CClN (Imm2, No. 44) by HSE03 -> computed bandgap 6.76 eV
NaSr$_{2}$Fe$_{2}$N$_{3}$ (C2/c, No. 15), [100] axis strained uniaxially by -4.5% by r2SCAN -> computed bandgap 0.89 eV
BaMoAsO$_{6}$ (P-31c, No. 163) by HSE06 -> computed bandgap 1.66 eV
Mo3PtB4 (Pmmm), +1.5% uniaxial strain along [100] by WC -> computed bandgap 0.00 eV
MgAg$_{2}$TeSe$_{4}$ (Imma, No. 74) by HSE06 -> computed bandgap 0.00 eV
TiNbCo$_{2}$Cu (P4$_{2}$/mnm, No. 136) by HSE06 -> computed bandgap 0.00 eV
Fe$_{4}$ZnGaN$_{2}$ (P-6m2, No. 187) by HSE06 (remark: doubtful: the cell isn't fully relaxed) -> computed bandgap 0.00 eV
Ta4Pd3Au (Pm), +1% biaxial strain in the (100) plane by BEEF-vdW -> computed bandgap 0.00 eV
Sr$_{2}$Cu$_{2}$Al (R-3m, No. 166), (0001) plane strained biaxially by +2.4% by HSE06 -> computed bandgap 0.00 eV
Pr$_{2}$Zr$_{2}$O$_{5}$S$_{2}$ (I4/mmm, No. 139), under 10 GPa by HSE06 -> computed bandgap 2.75 eV
NbTe4 (P4/mcc), +1.5% biaxial strain in the (100) plane by LDA -> computed bandgap 0.00 eV; vs experimental value: unstrained NbTe4 (P4/mcc): band gap 0 eV (metallic, no gap)
BaSr3O3 (Ima2) by evGW@r2SCAN -> computed bandgap 1.00 eV
V4MnMo3 (Im-3m) by r2SCAN -> computed bandgap 0.00 eV
CaLaCd (I4mm) by WC -> computed bandgap 0.00 eV
ScTe (P6$_{3}$/mmc, No. 194), (0001) plane strained biaxially by +2% by PBEsol -> computed bandgap 0.00 eV
hexagonal TaSi$_{2}$ by r2SCAN -> computed bandgap 0.00 eV; vs experimental value: band gap 0 eV (a metal, no gap)
La$_{6}$Al$_{2}$NO (Fm-3m, No. 225), (110) plane strained biaxially by -1% by PBEsol -> computed bandgap 0.00 eV
NbVNi$_{4}$ (Pmmn, No. 59) by vdW-DF-cx -> computed bandgap 0.00 eV
Ta$_{5}$C$_{3}$As$_{2}$ (R-3m, No. 166), fixed Ta$_{5}$C$_{3}$P$_{2}$ cell by optB88-vdW -> computed bandgap 0.00 eV
Cu6PbWSe8 (F-43m) by BEEF-vdW -> computed bandgap 0.00 eV
Na2LaReN4 (I-4) by HSE06 -> computed bandgap 2.76 eV
α-Bi$_{2}$SeO$_{5}$, (010) plane strained biaxially by +4.5% by sX-LDA -> computed bandgap 4.06 eV
CTe$_{2}$ (P4$_{2}$/mnm, No. 136), under 0.5 GPa by r2SCAN+D3(BJ)-ATM -> computed bandgap 0.69 eV
BeHg3S4 (P-43m), at 0.5 GPa by r2SCAN -> computed bandgap 0.73 eV
CaC$_{2}$ (I4/mmm, No. 139) by GW (G₀W₀@LDA) -> computed bandgap 3.09 eV
Ca$_{2}$BiI (R-3m, No. 166), fixed Sr$_{2}$BiI cell by evGW0@PBEsol -> computed bandgap 1.81 eV
LiYbAg2Sb2 (P-3m1), +1.5% biaxial strain in the (0001) plane by HSE06 -> computed bandgap 0.00 eV
Zr$_{5}$C$_{4}$O (R-3m, No. 166) by HSE12s -> computed bandgap 0.00 eV
K2S3 (Cmc21), +2.4% uniaxial strain along [100], other dimensions held by GW (G₀W₀@r2SCAN) -> computed bandgap 3.24 eV
Li$_{3}$Dy (Fm-3m, No. 225), fixed Mg$_{3}$Dy cell by LDA -> computed bandgap 0.00 eV
C$_{4}$H$_{5}$N$_{3}$O$_{5}$ (P-1, No. 2), (001) plane strained biaxially by +0.75% by DSH -> computed bandgap 5.58 eV
Ti2TaAl3 (Cmmm) by HSE06 -> computed bandgap 0.00 eV